First-principles data

* MnTe2 (Fd-3m): rev-vdW-DF2 (remark: doubtful: differences from other cells or methods may come from unequal k-meshes, smearings or other settings) degree of spin polarisation around E$_{F}$ -10.76 %
* La$_{2}$Fe$_{2}$O$_{3}$S$_{2}$ (I4/mmm, No. 139), uniaxial [110] strain of -1.2%: DFT (r2SCAN) degree of spin polarisation around E$_{F}$ -99.74 %, maximum local spin moment 3.542 μB, strain energy per atom 1.254 meV/atom, uniaxial stress (tension positive) -2.018 GPa [lab value: unstrained La2Fe2O3S2 (anti-Sr2MnO2Mn2Sb2 type, tetragonal, I4/mmm): ordered moment 3.3 μB (for Fe, 1.8 K, neutron powder diffraction)]
* La6GdSe8 (Fm-3m): PBEsol+U degree of spin polarisation around E$_{F}$ 6.35 %, maximum local spin moment 6.937 μB
* Ni$_{2}$Cu$_{4}$Al (R3m, No. 160), under biaxial strain of -1.6% in the (0001) plane: HSE03 (remark: doubtful) degree of spin polarisation around E$_{F}$ -16.33 %